First-principles data

Cd2MgS3 (P3m1, No. 156), +1.2% biaxial strain in the (0001) plane | WC | effective mass of electrons 0.15 mₑ
Mn3AlB (Pm-3m), at 10 GPa | r²SCAN (remark: doubtful) | V/N 12.0 Å³ per atom
BRe3 (Cmcm, No. 63) | PET-OMat-S (machine-learned potential) | V/N 12.6 Å³ per atom [lab value: volume 12.21 Å³/atom (diffraction)]
3R-MoS2 (R3m), +0.75% biaxial strain in the (0001) plane | GW (G0W0 from PBE) | theoretical minimum direct band gap 2.202 eV
Cs6S6SnZn (Cm, No. 8) | PBE0@PBE | theoretical VBM–CBM gap 3.81 eV
rutile GeO2 (P42/mnm), started as Pnnm | PBE | V/N 9.8 Å³ per atom [lab value: volume 9.20 Å³/atom (diffraction)]
MoS4Ta (P-6m2, No. 187), -2.4% biaxial strain in the (0001) plane | PBE+D3(BJ) | D(E) averaged from about 0.2 eV below to about 0.2 eV above E_F 0.388 states/eV per atom | strain energy per atom 19.00 meV per atom | average in-plane stress (tensile positive) -7.079 GPa
CoMo2NiP2 (P-62m, No. 189), at 6 GPa | PBE | V/N 12.0 Å³ per atom
MgS2Se2Zn3 (Amm2, No. 38) | SevenNet-0 (machine-learned potential) | formation enthalpy -0.89 eV per atom
CuPt-ordered Ga2PAs (R3m), +1.5% biaxial strain in the (11-20) plane, other dimensions held | PBE | strain energy per atom 5.173 meV per atom | average in-plane stress (tensile positive) 2.423 GPa
NiZnSn2 (P-3m1) | PET-OMat-S (machine-learned potential) (remark: without LO-TO splitting) | highest-frequency Γ mode without LO–TO splitting 222 1/cm
nickel(II) oxide (R-3m, No. 166) | PBEsol (remark: doubtful) | theoretical VBM–CBM gap 0.70 eV [lab value: band gap 4.0 eV (powder, O K-edge x-ray emission and absorption)]
C2Ge2PbSi3 (P3m1, No. 156) | rev-vdW-DF2 | D(E) averaged from about 0.4 eV below to about 0.4 eV above E_F 0.256 states/eV per atom
GaSn3 (Fm-3m, No. 225), at 1.5 GPa | TPSS | D(E) averaged from about 0.2 eV below to about 0.2 eV above E_F 0.564 states/eV per atom
1T-SnSe2 (P-3m1), +3% uniaxial strain along [1-100] | SevenNet-0+D3(BJ) (machine-learned potential) | V/N 25.1 Å³ per atom [lab value: unstrained SnSe2 (P-3m1): volume 25.73 Å³/atom (diffraction)]
PbCaF4 (R-3m) | PET-MAD-S 1.6+D3(BJ) (machine-learned potential) | G_VRH 29.99 GPa | Young's modulus (Voigt–Reuss–Hill average) 79.90 GPa | elastic stiffness constant C11 114.3 GPa | elastic stiffness constant C12 60.67 GPa | elastic stiffness constant C13 60.25 GPa | elastic stiffness constant C33 123.0 GPa
LaCo2As2 (I4/mmm), +1.5% biaxial strain in the (001) plane | LDA | electronic DOS g(E_F) 0.579 states/eV per atom | DOS spin polarization near E_F -14.81 % | largest on-site spin moment 0.728 Bohr magnetons | average in-plane stress (tensile positive) 2.846 GPa
Al2Ga3InP6 (R3, No. 146) | PBEsol | V/N 21.0 Å³ per atom
Ge4SiSn3 (Cm, No. 8), -1% biaxial strain in the (001) plane | GFN1-xTB (tight binding) | strain energy per atom 1.523 meV per atom | average in-plane stress (tensile positive) -0.917 GPa
Mn2SiO4 (I-42m) | LDA (remark: not the ground state) | net magnetization 1.43 μ_B/atom
CrPtTe4 (P2/m), at 2 GPa | rev-vdW-DF2 | a-axis lattice constant 5.472 Å | cell length b 3.960 Å | unit cell dimension c 6.805 Å | density 8.530 g/cm3 | avg. NN distance r_NN 2.683 Å | shortest center-to-vertex distance in the Cr coordination polyhedron 2.675 Å
STeW (R3m, No. 160), +2.25% shear strain between [0001] and [1-100] | PBE+D3(BJ) | avg. NN distance r_NN 2.520 Å | shortest center-to-vertex distance in the Te coordination polyhedron 2.718 Å | d_max from Te to its first coordination shell 2.723 Å
AgCuInNi3 (P-6m2, No. 187), at 2.5 GPa | PW91 | D(E) averaged from about 0.2 eV below to about 0.2 eV above E_F 0.622 states/eV per atom
CdS5Zn4 (I-4m2, No. 119), on the lattice of CdZn4Se5 | PBE+D4 | theoretical VBM–CBM gap 1.13 eV [lab value: CdS5Zn4 (alloy, F-43m): band gap 3.25 eV (film, 190 nm, optical absorption)]